{"compound": "Y3Au3Sb4", "space_group": "I-43d", "method": "rev-vdW-DF2", "theoretical widest gap near the Fermi level [eV]": 0.678, "theoretical gap between filled and empty levels [eV]": 0.678}
{"compound": "NiCoGeSi", "space_group": "Pmc2_1, orthorhombic", "method": "PET-OMat-S (machine-learned potential)", "remark": "without LO-TO splitting", "highest zone-center phonon frequency [cm⁻¹]": 385}
{"compound": "HfZrGe2O8", "space_group": "I-4", "system": "Bi substituting for Ge (site 2 of 2), 1 in 4", "method": "DFT-PBE", "lattice constant a [Å]": 5.024, "lattice constant c [Å]": 10.72, "mean distance from the doped site to its 4 nearest neighbours [Å]": 2.123, "change in volume per atom [%]": 5.806}
{"compound": "Ge2Si", "space_group": "C2/m, monoclinic", "system": "manganese dopant on a silicon site (Mn_Si) (next to 4 Ge), with 12.5% manganese", "method": "PBEsol0", "theoretical gap between filled and empty levels [eV]": 0.000, "net spin moment of the cell [μB]": 3, "largest spin moment on one atom [μB]": 3.899}
{"compound": "tetragonal rutile tin dioxide", "system": "(100) surface, t_film = 7.2 Å", "method": "DFT-PBEsol", "theoretical smallest direct gap [eV]": 1.709, "lab value": "bulk SnO2 (P42/mnm): band gap = 3.6 eV (300 K, optical)"}
{"compound": "gallium phosphate", "space_group": "I-4, tetragonal", "system": "(100) surface, t_film = 4.9 Å", "method": "HSE06@PBE", "electron affinity [eV]": 4.69}
{"compound": "ZnMg2O3", "space_group": "P-3m1, trigonal", "system": "chlorine dopant on an oxygen site (Cl_O) (next to 3 Mg and 3 Zn), sublattice concentration 1/12", "method": "hybrid DFT (HSE06)", "theoretical widest gap near the Fermi level [eV]": 3.299, "theoretical gap between filled and empty levels [eV]": 0.000}
{"compound": "ZrHgS3", "space_group": "R-3c, rhombohedral", "method": "DFT-PBE", "volume [Å³ per atom]": 23.0}
{"compound": "B1 calcium selenide", "system": "(001) surface, t_film = 14.7 Å", "method": "HSE06@PBE", "ionization potential [eV]": 5.35}
{"compound": "AlWCN", "space_group": "P3m1", "method": "DFT-PBE", "volume [Å³ per atom]": 12.0}
{"compound": "CuAu-type BiNa", "system": "(101) surface, t_film = 14.1 Å", "method": "DFT-PBE", "theoretical band gap [eV]": 0.00, "lab value": "bulk BiNa (L1_0, P4/mmm): band gap = 0 eV (a metal, no gap)"}
{"compound": "TiTa2C3", "space_group": "P-3m1, trigonal", "system": "(10-10) surface, t_film = 8.2 Å", "method": "PET-MAD-S 1.6 (machine-learned potential)", "surface energy [J/m²]": 4.04}
{"compound": "GeBiSbSe4", "system": "neutral antisite selenium on the antimony sublattice (Se_Sb) in a sheet, 28-atom supercell", "method": "rev-vdW-DF2", "theoretical widest gap near the Fermi level [eV]": 0.456, "theoretical gap between filled and empty levels [eV]": 0.000}
{"compound": "LiGeSi", "space_group": "R3m, rhombohedral", "system": "(11-20) surface, t_film = 5.8 Å", "method": "DFT-PBE", "surface energy [J/m²]": 0.71}
{"compound": "Hf2SSe3", "space_group": "Pm", "system": "sheet, 1 layer", "method": "rev-vdW-DF2", "mean electron effective mass [electron masses]": 0.33}
{"compound": "strontium hafnate", "space_group": "Pnma, orthorhombic", "system": "(100) surface, t_film = 8.6 Å", "method": "DFT (LDA)", "remark": "doubtful: it includes the strain energy of another functional's geometry", "surface energy [J/m²]": 1.67}